Calculated properties

Compound & Symmetry & Case & Method & Remark & Result & experimental value \\
\hline
the reaction SiH4* → SiH3* + H* on Mo(110) precovered with 8.0 O per nm² & - & 1.12 nm² cell & rev-vdW-DF2 & this method missed its lab check on clean surfaces' barriers; the layer rearranges into a higher form than its reference, and a lower one may exist; an adsorbed state may be short-lived; it may split as it lands; the top lies below the separated reactants or products & barrier height from the adsorbed reactant to the transition state 0.01 eV & - \\
monoclinic HfO2 & P21/c & Ru on Hf's site, charge 0, spin 1, about C1 symmetry, nucleus: O with 1 Ru at 1.98 Å and 2 Hf at 2.12 to 2.17 Å, 1.98 Å from the atom with the most spin & r2SCAN on HSE06 geometries & in a test radical the isotropic part was over 25% off the all-electron value & isotropic ¹⁷O hyperfine constant A$_{iso}$ -6.56 MHz; A$_{dip}$(¹⁷O) (A∥ = A$_{iso}$ + 2A_dip) -8.02 MHz & - \\
gaseous Si3Cl8⁻ & - & doublet, anion of: octachlorotrisilane & ωB97X-D3(BJ) & - & lowest Hirshfeld spin population (N$_α$ − N$_β$) on one Si atom 0.19; maximum Hirshfeld N$_α$ − N$_β$ on one Si atom 0.37 & - \\
antipolar orthorhombic (Pbca) HfO2 with Mg on 3.12% of the cation sites and compensating vacancies on 1.56% of the O sites & - & clamped to the polar phase's (111) plane at +2% biaxial strain, in its own lowest orientation, one quasi-random Hf31MgO63 cell & r2SCAN+rVV10 & - & effective number of nearest neighbors of Mg 5.8; mean interatomic distance from Mg to its bonded neighbors 2.152 angstrom; effective number of nearest neighbors of Hf 6.7; mean interatomic distance from Hf to its bonded neighbors 2.145 angstrom; effective number of nearest neighbors of O 3.4; mean interatomic distance from O to its bonded neighbors 2.144 angstrom & - \\
gas-phase dissociative ionization e⁻ + GaH3(PMe3) → GaH3⁺ (as loosely held pieces) + PMe3 + 2 e⁻ & - & - & CCSD(T)//ωB97X-D3(BJ) & not checked against measurements & thermochemical onset at 0 K 11.29 eV & - \\
InGaZnO$_4$ quenched into the amorphous state at 270 K ps⁻¹ & - & O atom (bonded to 1 In and 3 Zn; 2.98 Å from the defect) at an O vacancy holding one H (charge +1; as H on metal; the missing O was bonded to 1 In, 1 Ga and 2 Zn; nearest metals Ga at 1.9 Å, In at 2.2 Å, Zn at 2.3 Å, Zn at 2.5 Å and Zn at 3.6 Å) & LAK on r2SCAN geometries & such values missed their lab check; a learned potential made the glass; includes a lasting rearrangement of the glass & ¹⁷O quadrupolar coupling constant C_Q 0.75 MHz & - \\
isolated neutral Ni–Au diatomic system & - & lowest-energy state found, with respect to the isolated atoms & scalar-relativistic r2SCAN & not checked against measurements & interaction potential at an internuclear distance of 0.35 Å 7800.0 eV; interaction potential at an internuclear distance of 0.4 Å 5296.3 eV; interaction potential at an internuclear distance of 0.45 Å 3725.7 eV; interaction potential at an internuclear distance of 0.5 Å 2684.0 eV; interaction potential at an internuclear distance of 0.6 Å 1421.7 eV; interaction potential at an internuclear distance of 0.7 Å 775.7 eV & - \\
gas-phase reaction TiI(NMe2)3 → Ti(NMe2)3 + I & - & - & a collision-limit estimate on ωB97M(2)//PBE0-D3(BJ) & not checked against measurements & log10 of the upper limit to the high-pressure-limit rate constant (s⁻¹) at 200 °C -22.3; log10 of the upper limit to the high-pressure-limit rate constant (s⁻¹) at 300 °C -15.5; log10 of the upper limit to the high-pressure-limit rate constant (s⁻¹) at 400 °C -10.6 & - \\
tetragonal SnO$_2$ (P42/mnm) doped with 5.7×10²⁰ cm⁻³ Cl (1.04% of the O sites) & - & periodic doping, neutral dopants in a C$_{2v}$ configuration, cell held at the pristine r2SCAN size and shape, no spin-orbit interaction & TASK on r2SCAN geometries & not checked against measurements; another form is close in energy, and other methods may prefer it & zone-folding-corrected Fermi velocity ratio v$_F$(doped)/v$_F$(undoped band) 0.99; Bloch spectral weight of the unfolded band at the Fermi level E$_F$ 98 %; Cl character of the band at the Fermi surface 0.7 %; fraction of the band on the replaced host atom prior to doping, at the Fermi surface 0.5 % & - \\
gas-phase dissociative ionization e⁻ + WCl5(NHMe2) → WCl4(NHMe2) + Cl⁺ + 2 e⁻ & - & - & PBE0-D3(BJ)//ωB97X-D3(BJ) & not checked against measurements & thermochemical onset at 0 K 15.72 eV & - \\
amorphous Al2O3 between TiN(001) electrodes with 5.2 more O per nm² & - & Ti atom (bonded to 5 N at 1.93 to 2.15 Å; 2.2 Å from the defect's centre; 0.3 Å into the electrode from the electrode's outer plane) at an O vacancy (1.9 Å into the amorphous Al2O3 from the electrode's outer plane) in a stack & PBEsol ΔSCF on r2SCAN geometries & atoms' shifts narrowly missed their lab check; one small model of the interface; the stack has a lower, rebuilt form & Ti 2p BE shift vs. the same atom without the defect -0.51 eV; initial-state Ti 2p binding energy shift relative to the same atom in the defect-free structure -0.41 eV; final-state term of ΔE$_B$(Ti 2p) relative to the same atom in the defect-free model -0.10 eV & - \\
isolated neutral K–Cd diatomic system & - & lowest-energy state found, with respect to the isolated atoms & scalar-relativistic PBE0 & not checked against measurements & interaction potential at an internuclear distance of 0.25 Å 9507.7 eV; interaction potential at an internuclear distance of 0.3 Å 6348.7 eV; interaction potential at an internuclear distance of 0.35 Å 4295.3 eV; interaction potential at an internuclear distance of 0.4 Å 3009.3 eV; interaction potential at an internuclear distance of 0.45 Å 2180.1 eV; interaction potential at an internuclear distance of 0.5 Å 1621.4 eV & - \\
tetragonal Cu$_2$Ge$_2$La & I4/mmm & structure optimized with r2SCAN & r2SCAN meta-GGA & - & average carrier speed at the Fermi level 8.01 ×10⁵ m/s & - \\
reaction Ru(C6H6)(chd)(g) + AlCl3(g) + 1/2 H2(g) → RuAl(s) + 2 C6H6(g) + 3 HCl(g) & - & chd: 1,3-cyclohexadiene & optB88-vdW//rev-vdW-DF2 & this method missed its lab check, putting depositions too far uphill & electronic energy of reaction 0.81 eV; reaction Gibbs energy at 200 °C with all gaseous species at partial pressures of 1 bar -1.02 eV; reaction Gibbs energy at 300 °C with all gaseous species at partial pressures of 1 bar -1.36 eV; reaction Gibbs energy at 400 °C with all gaseous species at partial pressures of 1 bar -1.70 eV & - \\
clean TiN(100) & - & etch step *NH + HCl(g) → Cl (on 1 Ti) + *NH-H (HCl splitting its H-Cl bond; once the site has reacted with 1 HCl), A = 1.16 nm² per surface cell & transition-state theory on rev-vdW-DF2//r2SCAN+rVV10 & not checked against measurements; a barrierless path may exist & log10 of the pseudo-first-order rate constant in s⁻¹ per free site, from the gas at 1 Torr and 25 °C 3.6; log10 of the pseudo-first-order rate constant in s⁻¹ per free site, from the gas at 1 Torr and 250 °C 3.2; log10 of the pseudo-first-order rate constant in s⁻¹ per free site, from the gas at 1 Torr and 600 °C 3.2; log10 of the rate constant (s⁻¹) from the adsorbed state at 25 °C 4.9; log10 of the rate constant (s⁻¹) from the adsorbed state at 250 °C 8.3; log10 of the rate constant (s⁻¹) from the adsorbed state at 600 °C 10.1 & - \\
gas-phase reaction BMe(OH)2 → BMe(OH) + OH & - & - & a collision-limit estimate on PBE0-D3(BJ) & not checked against measurements & log10 of the upper limit to the high-pressure-limit rate constant (s⁻¹) at 200 °C -47.5; log10 of the upper limit to the high-pressure-limit rate constant (s⁻¹) at 300 °C -36.0; log10 of the upper limit to the high-pressure-limit rate constant (s⁻¹) at 400 °C -27.9 & - \\
4H-SiC & P63mc & F on C's site next to N on C's site, 4H polytype, charge +1, spin 1/2, on the hexagonal site of C and the quasi-cubic site of C, about C1 symmetry, nucleus: Si with 3 C at 1.87 to 1.98 Å, 3.21 Å from the atom with the most spin & DD-PBE0 on HSE06 geometries & this charge is never the stable one; rough, as it's sensitive to the k-mesh; the isotropic part lacks core polarization & isotropic hyperfine constant a(²⁹Si) -118 MHz; ²⁹Si anisotropic hyperfine parameter b (with A∥ = a + 2b) -10.3 MHz & - \\
isolated neutral Cu–La diatomic system & - & lowest-energy state found, with respect to the isolated atoms & scalar-relativistic CCSD(T) & not checked against measurements & interaction potential at an internuclear distance of 0.45 Å 3200.3 eV; interaction potential at an internuclear distance of 0.5 Å 2289.7 eV; interaction potential at an internuclear distance of 0.6 Å 1264.9 eV; interaction potential at an internuclear distance of 0.7 Å 737.5 eV; interaction potential at an internuclear distance of 0.8 Å 435.8 eV; interaction potential at an internuclear distance of 0.9 Å 257.3 eV & - \\
chlorine-passivated Si(100)-2×1 surface with a single Cl on every dimer atom & - & C atom (bonded to 2 H and 2 C; one of 2 alike) of intact adsorbed BuNH2, adsorbed at a surface density of 0.85 × 10¹⁴ per cm² & HSE06 ΔSCF on r2SCAN+rVV10 geometries & - & C 1s core-level binding energy (CLBE, from the surface's pre-adsorption vacuum level, aligned to one measured peak) 290.86 eV & - \\
bare W(110) & - & reaction MoCp2H2 → MoH(C5H5)2* + H* (MoCp2H2 = bis(cyclopentadienyl)dihydridomolybdenum) at a full inhibitor layer of acetylacetone (enol) (bound by Hacac → C5H7O2* + ½ H2; 2.7 per nm²), 1.48 nm² cell, gas at 10 Pa & transition-state theory on optB88-vdW//r2SCAN+rVV10 & not checked against measurements; a higher saddle may lie on the way; from a constrained structure, not a true saddle; other bonds change too; the inhibitors move aside, over an unknown barrier; the top may be a constrained point on the way into the layer; with estimated vibrations & log10 of the rate constant from the adsorbed state in s⁻¹ at 250 °C -17.9 & - \\
M-phase (P21/c) Hf$_{0.5}$Zr$_{0.5}$O$_2$ (101) film with 8 layers of metal ions and vacuum on both sides & - & Hf planes alternating with Zr planes, no capping or adsorbates & r2SCAN+rVV10 & not checked against measurements & surface energy per unit area (mean of both faces) 2.01 J/m2; energy measured from that of the bulk P21/c monoclinic structure 645.0 meV per cation; absolute value of the vacuum-level discontinuity across the film 0.01 eV & - \\
gas-phase dissociation Hf(NMe2)2(NEtMe)⁻ → Hf(NMe2)(NEtMe)⁻ + NMe2 & - & - & ωB97M-V//ωB97X-D3(BJ) & not checked against measurements; more diffuse functions might bind the anion more & dissociation energy at 0 K 3.85 eV & - \\
CsCl-type RuSi & Pm-3m & - & RPBE & - & length of lattice vector a 2.9496 angstrom & a = 2.913 Å (powder) \\
the reaction Si2H6* → SiH3SiH2* + H* on Ni-terminated δ-Ni2Si(100) (axes b < a < c) & - & - & optB88-vdW//rev-vdW-DF2 & the same calculation in rev-vdW-DF2 missed its lab check; it probably has a faster way to split & barrier height from the adsorbed reactant to the transition state 0.04 eV; energy of the activated complex relative to the reactant in the gas phase -2.67 eV & - \\